Calculated properties

| Compound | Symmetry | Case | Functional | Remark | Result | expt. |
|---|---|---|---|---|---|---|
| 10H-SiC | P3m1, trigonal | -2.4% [0001] uniaxial strain | DFT-PBEsol | - | mean atomic volume 10.2 A^3/atom | unstrained SiC (P3m1): volume 10.34 Å³/atom (diffraction) |
| ScInNP | P3m1, trigonal | - | DFT-PBE | - | mean atomic volume 19.8 A^3/atom | - |
| PdCoFe | Pmm2, orthorhombic | - | SevenNet-l3i5 (machine-learned potential) | doubtful: it relaxed to a cell whose proportions differ from the given one's by over 8% | formation energy from the elements -0.02 eV/atom | - |
| LiGaAsCl | I212121 | at 1.5 GPa | DFT-PBE | - | mean atomic volume 22.4 A^3/atom | - |
| Zr₂TiHfO₈ | I-42m, tetragonal | +1.5% biaxial strain parallel to (001) | B3LYP | - | computed band-gap energy 5.29 eV | - |
| Cu2ZnSnO4 | P-3m1 | at 8 GPa | DFT (LDA) | - | spin polarisation near the Fermi level -25.24 %; maximum site-projected spin moment 0.142 Bohr magnetons | - |
| NbCo2Ni | P4/mmm | - | PET-OMat-S (machine-learned potential) | - | arithmetic mean of the Voigt and Reuss shear moduli 59.98 GPa; Young's modulus E in the Hill approximation 161.7 GPa; elastic modulus C11 273.4 GPa; elastic modulus C12 117.0 GPa; elastic modulus C13 151.1 GPa; elastic modulus C33 216.7 GPa | - |
| Ni₂Co₄FeMn | P3m1, trigonal | +1% biaxial strain parallel to (0001) | MEAM (force field) | - | mean atomic volume 11.4 A^3/atom | - |
| GaBP₂ | P3m1, trigonal | +1% biaxial strain parallel to (0001) | PW91 | without LO-TO splitting | highest optical phonon frequency at Γ 692 cm-1 | - |
| alpha-quartz SiO₂ | P3₁21, trigonal | +1% biaxial strain parallel to (11-20) | HSE03 | - | computed smallest direct gap 7.499 eV | unstrained SiO2 (P42/mnm): optical gap 8.75 eV (single crystal, 290 K, optical absorption threshold) |
| Zn₃HgS₃Se | P3m1, trigonal | - | DFT-PBEsol | - | computed smallest direct gap 0.773 eV | - |
| sulvanite NbCu₃S₄ | P-43m, cubic | - | DFT-PBE | - | hole effective mass (harmonic mean over directions) 0.831 m0 | - |
| VScAs₂Br₂ | Pm, monoclinic | +0.5% [010] uniaxial strain | PBE+D3(BJ) | - | computed band-gap energy 0.60 eV | - |
| Li4CaHgSn2 | R-3m | - | vdW-DF-cx | - | formation energy from the elements -0.48 eV/atom | - |
| ZrSi2O6 | C222 | at 4.5 GPa | PET-OMAD-S (machine-learned potential) | - | mean atomic volume 16.3 A^3/atom | - |
| NiScO₃ | P4mm, tetragonal | under 6 GPa | DFT-PBEsol | - | unit cell dimension a 3.546 Å; unit-cell parameter c 3.969 Å; ρ 5.044 g/cc; average nearest-neighbor distance 1.887 Å; shortest bond length from O to its first coordination sphere 1.801 Å; first-shell O bond distance (max.) 1.888 Å | - |
| GaNbS4 | R-3m | on the lattice of InNbS4 | DFT-PBEsol | - | computed band-gap energy 0.00 eV | - |
| TiSiC₂ | R3m, rhombohedral | - | DFT-PBE | - | average vF 1.739 10⁵ m/s | - |
| YLaO₃ | P-3m1, trigonal | +2.4% biaxial strain parallel to (0001) | DFT (LDA) | - | ΔE vs. the undeformed cell 11.34 meV per atom; mean in-plane normal stress in the tension-positive convention 5.207 GPa | - |
| In4Te2SeS | Fmm2 | +2% biaxial strain in the (010) plane | PET-OMat-S (machine-learned potential) | - | mean atomic volume 32.1 A^3/atom | - |
| Sn₄SSe₂Te | Pmmm, orthorhombic | - | DFT-r2SCAN | - | first-shell S bond distance (max.) 3.047 Å | - |
| antifluorite Li₂Te | - | - | DFT-PBE | - | mean atomic volume 23.0 A^3/atom | volume 22.93 Å³/atom (diffraction) |
| Ag₂MgSiTe₄ | Fmm2, orthorhombic | - | HSE06@PBE | - | computed band-gap energy 1.38 eV | - |
| ZrAlLaO₅ | Amm2, orthorhombic | under 6 GPa | DFT (LDA) | - | hole effective mass (harmonic mean over directions) 4.408 m0 | - |